First-principles data

| Formula | Symmetry | Theory | Cell volume per atom [Å³/atom] | observed |
|---|---|---|---|---|
| V₂GaO₄F | No. 12 | r²SCAN+U | 11.7 | - |
| LiIn3GaP3TeS | P2 | r²SCAN+rVV10 | 24.8 | - |
| AsTe₂ | No. 5 | r²SCAN+rVV10 | 31.5 | - |
| PtSm₂BaO₅ | No. 127 | r2SCAN meta-GGA | 14.7 | volume 14.64 Å³/atom (diffraction) |
| V₃Zn₂Pb₂AgO₁₂ | No. 142 | r²SCAN+U | 12.9 | - |
| IrRuZrEr | No. 216 | HSE06 hybrid DFT | 18.1 | - |
| zincblende magnesium selenide | - | r2SCAN meta-GGA | 26.2 | - |
| Y2CSe | R-3m | HSE06 hybrid DFT | 20.1 | - |
| Ta₅Ba₂O₉ | No. 123 | r2SCAN meta-GGA | 13.3 | - |
| Ba4ZrSb4 | P-1 | r2SCAN meta-GGA | 43.5 | - |
| Cu₃Na₃SeS₂ | No. 63 | r²SCAN+rVV10 | 21.9 | - |
| NiCs₅O₄ | No. 14 | r²SCAN+U | 29.2 | - |